Simulation summary

Crystal; Symmetry; Case; experiment; Functional; Remark; Result
TiMnPd6; P4/mmm; -; -; DFT-LDA; -; lowest optical phonon at the zone centre (negative if imaginary) 109.1 cm⁻¹
hcp Ni; -; +1.5% shear strain between [0001] and [1-100]; -; PBEsol+DMFT; -; "largest lasting moment of a d shell in the paramagnet 0.333 μB; largest instantaneous moment of a d shell 1.041 μB; mass enhancement of the quasiparticles 2.314"
rhombohedral Hf2SnSe6; R-3, #148; -; -; HSE06+D3; -; calculated smallest direct gap 1.438 eV
hexagonal FeGaO3; P6_3/mmc, #194; -; -; r2SCAN meta-GGA; -; "onset of strong absorption (10 per μm) 2.307 eV; reflectance at 589 nm 22.96 %; refractive index at 589 nm 2.816; extinction coefficient at 589 nm 0.245; refractive index at 193 nm 1.347; extinction coefficient at 193 nm 0.927"
L12 CrPt3; Pm-3m; -; saturation moment per atom 0.545 μB (Cu3Au type, 0 K, ordered state); DFT (PBEsol); -; net magnetic moment 0.7 μB/atom
rhombohedral Cd2Hg2SSe3; R3m, #160; -; -; PET-MAD-S 1.6 (machine-learned potential); -; volume 28 Å³/atom
tetragonal BaLi2O2; I4_1/amd, #141; -; -; MACE-MPA-0 (machine-learned potential); -; lowest optical phonon at the zone centre (negative if imaginary) -49.37 cm⁻¹
ilmenite-type ZnSiO3; R-3; +1.2% uniaxial strain along [0001]; -; SOGGA; -; mean electron effective mass 0.33 m_e
tetragonal ScB4N5; I-4, #82; -; -; DFT (PBEsol); -; static dielectric constant 13
SnO; I4/m; +1.2% biaxial strain in the (100) plane; -; r2SCAN+rVV10; -; mean electron effective mass 0.67 m_e
cubic Fr2AgCl6; Fm-3m, #225; at 4.5 GPa; -; MGGAC; -; density of states within about 0.2 eV of the Fermi level 0.371 states/eV per atom
orthorhombic BaZn2Al; Cmcm, #63; -; -; OFR2; -; density of states within about 0.2 eV of the Fermi level 0.505 states/eV per atom
triclinic C5H5N3O; P-1, #2; at 4 GPa; -; MACE-MPA-0+D3(BJ) (machine-learned potential); -; lowest optical phonon at the zone centre (negative if imaginary) 70.44 cm⁻¹
orthorhombic CrMnAs2; Pmn2_1, #31; -; -; DFT (PBEsol); -; "longitudinal speed of sound in a polycrystal 6.059 km/s; transverse speed of sound in a polycrystal 3.541 km/s; elastic Debye temperature 487.7 K"
W3MoCu2Co10; P4/mmm; at 7.5 GPa; -; DFT (PBEsol); doubtful: a reported test of magnetic order or of stability may not show what is said of it; largest spin moment on one atom 0.506 μB
monoclinic C4H8Cl2N8Zn; P2_1/c, #14; at 3 GPa; C4H8Cl2N8Zn (P21/c) at ambient pressure: volume 12.12 Å³/atom (293 K, diffraction); PET-OMat-S+D3(BJ) (machine-learned potential); -; volume 10 Å³/atom
trigonal Hf3ZrS7Se; P3m1, #156; -; -; r2SCAN+D3(BJ); -; formation energy -1.8 eV/atom
HfAu5Zn4; P4/mmm; -; -; r2SCAN meta-GGA; -; "lattice constant a 3.145 Å; lattice constant c 16.51 Å; density 14.48 g/cm³; mean distance to the nearest neighbour 2.754 Å; shortest distance from Zn to its first shell of neighbours 2.732 Å; longest distance from Zn to its first shell of neighbours 2.750 Å"
tetragonal TiCo5As; P4/mmm, #123; -; -; DFT (PBEsol); -; formation energy -0.2 eV/atom
1T-HfS2; P-3m1, #164; -2% uniaxial strain along [0001]; -; rev-vdW-DF2; -; volume 22 Å³/atom
VFeCoPd; Pmmm; -; -; PBEsol+DMFT; -; "largest lasting moment of a d shell in the paramagnet 1.151 μB; largest instantaneous moment of a d shell 2.092 μB; mass enhancement of the quasiparticles 2.156"
tetragonal CrAu4Mg3; I4/mmm, #139; -; -; SevenNet-l3i5 (machine-learned potential); "not the ground state; doubtful: it relaxed to a cell whose proportions differ from the given one's by over 8%"; "elastic constant C44 32.44 GPa; Poisson's ratio (Hill average) 0.413; longitudinal speed of sound in a polycrystal 3.125 km/s; transverse speed of sound in a polycrystal 1.201 km/s; elastic Debye temperature 154.8 K"
trigonal MgZn5S3Te3; P3m1, #156; +1.5% uniaxial strain along [11-20]; -; DFT (PBEsol); -; calculated band gap 0.4 eV
rhombohedral Au4B; R-3m, #166; -; -; r2SCAN meta-GGA; -; "lattice constant a 6.069 Å; density 16.26 g/cm³; mean distance to the nearest neighbour 2.350 Å; shortest distance from B to its first shell of neighbours 2.217 Å; longest distance from B to its first shell of neighbours 2.241 Å"
cubic Ba3BiO; Pm-3m, #221; +1% biaxial strain in the (111) plane; -; r2SCAN meta-GGA; -; volume 33 Å³/atom
hexagonal ZnSiN2; P-6m2, #187; -; -; PET-MAD-S 1.6 (machine-learned potential); doubtful: it includes the strain energy of another functional's geometry; formation energy 0.3 eV/atom
Al2NP; Pmma; -; -; PET-MAD-S 1.6+D3(BJ) (machine-learned potential); -; formation energy -0.7 eV/atom
tetragonal IrPd2; I4/mmm, #139; at 8 GPa; -; r2SCAN meta-GGA; -; "density of states within about 0.2 eV of the Fermi level 1.646 states/eV per atom; mean Fermi velocity 3.430 10⁵ m/s"
WSSe; -; 2D sheet; -; GFN1-xTB (tight binding); -; mean in-plane Young's modulus of the sheet 110.5 N/m
trigonal HgZn3Se3Te; P3m1, #156; -; -; DFT (PBEsol); -; volume 25 Å³/atom
Ta2ReTe3S3; Cm; -; -; r2SCAN+D3(BJ); -; formation energy -0.7 eV/atom
tetragonal Tl2SeCl4Br2; I4/mmm, #139; -3% biaxial strain in the (001) plane; -; DFT-LDA; -; hole mass (harmonic mean over directions) 1.248 m_e